DFT results

crystal & space group & system & theory & remark & result & expt. \\
\hline
ZrSi2-type hafnium disilicide & - & point defect Ge_{Si} (next to 4 Hf and 4 Si), 12.5% Ge & PBE+rVV10L & - & density of states within about 0.4 eV of the Fermi level 0.259 states/eV per atom & - \\
NbWS₄ & Pm & free-standing 2D crystal, 2 layers & PBE+D3(BJ) & - & cleavage energy 0.65 J/m2 & - \\
WIrO₄ (010) & Cmmm & 6.8 Å film & DFT-PBE & - & density of states within about 0.2 eV of the Fermi level 0.873 states/eV per atom & - \\
iron monoantimonide (FeSb) & P6₃/mmc & (10-10)-oriented surface, 6.8 Å film & DFT-PBE & doubtful: it includes the strain energy of another functional's geometry & surface energy 1.20 J/m2 & - \\
Hf & P6/mmm & - & DFT (LDA) & - & volume 20.7 Å³/atom & Hf (P63/mmc): volume = 22.35 Å³/atom (diffraction) \\
titanium monosilicide (TiSi) & Cmmm & point defect Bᵢ⁰, 32-atom cell & DFT-PBEsol & - & largest shift of a host atom 0.802 Å & - \\
MoSeTe & P6₃mc & free-standing 2D crystal, 2 layers & DFT (LDA) & - & cleavage energy 0.28 J/m2 & - \\
InGaAl₂O₆ & Cm & point defect Va_{O}⁰ (next to 2 Al, 1 Ga and 1 In), 30-atom cell, from the pure elements & MACE-MPA-0 (machine-learned potential) & - & formation energy 4.89 eV & - \\
Lu₃YO₆ & Pm & - & DFT-PBEsol & doubtful & formation energy -3.56 eV/atom & - \\
barium monosilicide (BaSi) & Cmcm & (001)-oriented surface, 6.2 Å film & DFT-PBE & - & mean distance to the nearest neighbour 2.882 Å; distance between the film's outermost nuclei 4.687 Å; shortest distance between two atoms 2.377 Å & - \\
Y2GaAlN4 & Cm & (010) surface, 5.2 Å film & DFT-r2SCAN & doubtful: it includes the strain energy of another functional's geometry & surface energy 1.08 J/m2 & - \\
α-quartz beryllium fluoride (0001) & - & 8.7 Å film & PBE0@PBE & - & calculated smallest direct gap 10.24 eV & - \\
Al₅GaN₆ (10-10) & P31m & 4.7 Å film & HSE06@PBE & - & ionization energy 6.28 eV & - \\
Mg2ZnO3 & P-3m1 & neutral Zn-on-Mg antisite, 24-atom cell, from the pure elements & PBE+D3 & doubtful: it includes the strain energy of another functional's geometry & formation energy 2.76 eV & - \\
NbVCO & R3m & point defect P_{C}, 14.3% P & DFT-PBEsol & - & density of states within about 0.4 eV of the Fermi level 0.496 states/eV per atom & - \\
In₂TaNbP₄Br₄ & - & free-standing 2D crystal & DFT-PBE & doubtful & ionization energy 5.88 eV & - \\